{"compound": "Li₂ZnSiSe₂S₂", "space_group": "C2, monoclinic", "method": "r2SCAN meta-GGA", "m_e* [m_0]": 0.50}
{"compound": "chalcopyrite CuGaS₂", "experimental value": "volume 18.72 Å³/atom (diffraction)", "method": "r2SCAN meta-GGA", "atomic volume [Å³ per atom]": 19}